- ZrNF (P2₁/c, #14): r2SCAN+D4 atomic volume 13 Å3/atom
- ice VIII (H2O) (I41/amd): r2SCAN ΔEf -1.0 eV/atom [experiment: H2O (ice, P63/mmc): formation enthalpy -292.72 kJ/mol, or -1.0113 eV/atom (298 K)]
- BaCuN (C2/c, #15): r2SCAN+rVV10 ΔEf -0.5 eV/atom
- gamma-Ga (Cmcm): r2SCAN calculated density 6.34 g cm⁻³, signed distance to the hull of all other phases (positive above) 83 meV atom⁻¹, cohesive energy (E_coh) 2.76 eV/atom, DOS at EF 0.29 per eV per atom [experiment: Ga (face-centred orthorhombic, Cmce): density 5.91 g/cm³ (293 K); Ga (pseudotetragonal, Cmce): cohesive energy 64.9 kcal/mol (heat of sublimation)]
- Rh₃PbGe₂(100) surface (P2₁/c, #14): RPBE (remark: on (100), nearest to Rh) Ea(H₂(g) dissociative adsorption, RPBE) 0.38 eV, transition-state energy ETS for dissociative adsorption of H₂ with the RPBE functional 0.38 eV, RPBE dissociative adsorption energy of H₂ (adjacent fragments) 0.08 eV
- BiMgAsTe₄ (C2/m, #12): r2SCAN+rVV10 net magnetic moment μ 0.0 μB per atom
- CdAl₂O(BO₃)₂ (R32, #155): r2SCAN+rVV10, averaged at 300 K average hole effective mass 5.48 m_e
- AuHg (P-3m1): r2SCAN+rVV10 net magnetic moment μ 0.0 μB per atom
- TbAl₃ (R3̄m, #166): r2SCAN ΔEf -0.5 eV/atom
- GaP containing 1.2×10¹⁵ magnesium atoms per cm³ and subjected to +0.52% strain: VASP (PBEsol) E_bind 43.5 meV, ⟨r²⟩^(1/2) 2.58 nm, carrier freezeout temperature (Tfo) 81.6 K
- In₂AlTeI₃ (P2₁, #4): HSE06 calculated direct band gap 1.82 eV
- copper alloyed with 0.088% zirconium and having 150 nm grains with Σ5(310) boundaries: our DFT code (PBE) with saddles solute concentration in the bulk of the grains 0.011 at%, segregation energy (E_segr) -1.63 eV, decimal logarithm of the life in hours 6.39
- Th₂Pd(211) surface (I4/mcm, #140): PBE vacuum work function 3.4 eV
- MgSi₂B₂O₈ (Pnma, #62): r2SCAN net magnetic moment μ 0.0 μB per atom
- Mg₂RhTaO₆ (R3, #146): DD-r2SCANH with spin-orbit coupling minimum direct energy gap less the fundamental gap with the dielectric-dependent hybrid DD-r²SCANH 0.05 eV
- Li2Ac3Rh7 (R-3m), (0001) surface: RPBE RPBE ΔE_ads(*O) -0.66 eV
- TiN gate on 2.6-nm-thick HfO₂ and 0.4-nm-thick SiO₂ with a capping plane containing 1 Y and an oxygen plane containing 2 N: drift-diffusion with the PBEsol/HSE06 barrier threshold voltage (Vt) 0.171 V
- GdMn₂Ge₂ (I4/mmm, #139): r2SCAN (remark: the magnetic order is undecided) net magnetic moment μ 0.0 μB per atom [experiment: saturation moment per atom 0.62 μB (tetragonal ThCr2Si2-type, 5 K, vibrating sample magnetometry)]
- ordered Mg₀.₂₅Hg₀.₅Cd₀.₂₅S (P4̄m2, #115): r2SCAN+rVV10 net magnetic moment μ 0.0 μB per atom
- magnesium-doped AlN (10^16.5 cm⁻³) codoped with indium (10^19 cm⁻³) and grown at T = 1000 °C with anion share 1: VASP (PBEsol with hybrid band edges) acceptor energy level 1.22 eV
- Cs₂TlYF₆ (Fm3̄m, #225): r2SCAN calculated band gap Eg 5.3 eV
- SrBe₂N₂ (I4/mcm, #140): r2SCAN optical dielectric constant calculated with r2SCAN 4.66
- Ba₂Be₄Al₂O₉ (P6̄2c, #190): r2SCAN calculated density 4.54 g cm⁻³, signed distance to the hull of all other phases (positive above) 59 meV atom⁻¹, cohesive energy (E_coh) 6.11 eV/atom
- Ba₂AcPb (Fm3̄m, #225): r2SCAN+rVV10 calculated density 6.95 g cm⁻³, signed distance to the hull of all other phases (positive above) 438 meV atom⁻¹, cohesive energy (E_coh) 2.97 eV/atom, DOS at EF 1.22 per eV per atom